Computed values

Cs2LiGaP2 [Ibam] by HSE06 → theoretical band gap Eg 2.05 eV
Gd7Sc8RuO16 [Pm, no. 6] by HSE06 → theoretical band gap Eg 0.00 eV
Ca(N3)2 [Fddd] by HSE06 → theoretical band gap Eg 4.80 eV
wurtz-stannite AgCd2GaS4 by r²SCAN → theoretical band gap Eg 1.58 eV [observed: band gap 2.28 eV (single crystal, 297 K, optical absorption edge)]
BaPd(SeO3)2 [C2/c] by r²SCAN → theoretical band gap Eg 1.95 eV [observed: band gap 2.15 eV (powder, diffuse reflectance absorption edge)]
tetragonal AgGaS2 by HSE06 → theoretical band gap Eg 2.23 eV [observed: band gap 2.73 eV]
Zn2Sn3O8 [P4_332, no. 212] by HSE06 → theoretical band gap Eg 3.58 eV
RbAlTe2 [I4/mcm, no. 140] by an optimally tuned hybrid with spin-orbit coupling → theoretical band gap Eg 2.98 eV
BaPt5 [P6/mmm, no. 191] by r²SCAN → theoretical band gap Eg 0.00 eV
Bi2Ge2S5 [P-3m1, no. 164] by HSE06 → theoretical band gap Eg 0.98 eV
Ba2PtCu [Amm2, no. 38] by r²SCAN → theoretical band gap Eg 0.00 eV
15R-ZnS by HSE06 → theoretical band gap Eg 3.43 eV [observed: ZnS (phase not stated): band gap 3.54 eV (300 K, direct)]
Zr27AsTe26 [P-6m2, no. 187] by r²SCAN → theoretical band gap Eg 0.00 eV
La2ZrO5 [Pnma, no. 62] by r²SCAN → theoretical band gap Eg 4.25 eV
ZrS3 [P2_1/m, no. 11] by DD-r2SCANH with spin-orbit coupling → theoretical band gap Eg 2.28 eV [observed: optical gap 2.17 eV (monoclinic, single crystal, optical transmission)]
Ba3Sb2O8 [R-3m] by DD-r2SCANH with spin-orbit coupling → theoretical band gap Eg 6.09 eV
ScMn2Ga5 [I4/mmm] by r2SCAN+rVV10 → theoretical band gap Eg 0.00 eV
CaLaGa [P6_3/mmc, no. 194] by HSE06 → theoretical band gap Eg 0.00 eV
stibnite-type BiSbSe3 by HSE06 with spin-orbit coupling → theoretical band gap Eg 0.96 eV
HoAgSeS [P3m1, no. 156], start: r²SCAN by GW (G0W0 from r2SCAN) (remark: 4f levels left out) → theoretical band gap Eg 3.14 eV
Sr6SnO8 [Fm-3m] by HSE06 → theoretical band gap Eg 3.98 eV
CaHfO3 [I4/mcm, no. 140] by HSE06 → theoretical band gap Eg 5.83 eV
Bi2TeO6 [Cmce, no. 64] by DD-r2SCANH with spin-orbit coupling → theoretical band gap Eg 3.38 eV
Be2Si2AsP3 [C2, no. 5] by HSE06 → theoretical band gap Eg 1.68 eV
ErGaF6 [Fm-3m, no. 225] by r2SCAN+rVV10 (remark: 4f levels left out) → theoretical band gap Eg 7.46 eV
Ag2IrO4 [C2/m, no. 12] by r²SCAN → theoretical band gap Eg 0.00 eV
NiOsSb4 [P2/m, no. 10] by r2SCAN+rVV10 → theoretical band gap Eg 0.00 eV
Li2SrGeS4 [I-42m, no. 121] by evGW0 → theoretical band gap Eg 4.32 eV [observed: band gap 3.75 eV (tetragonal)]
BaGdAgTe3 [Cmcm, no. 63] by HSE06 → theoretical band gap Eg 1.43 eV
CdI2-type GeI2 [P-3m1, no. 164] by r2SCAN+rVV10 → theoretical band gap Eg 2.18 eV [observed: band gap 2.59 eV (optical measurement)]
Ba3Nb5O15 [P4/mbm, no. 127] by HSE06 → theoretical band gap Eg 0.00 eV
Mg2HgS3 [Fdd2] by G0W0 with spin-orbit coupling → theoretical band gap Eg 3.24 eV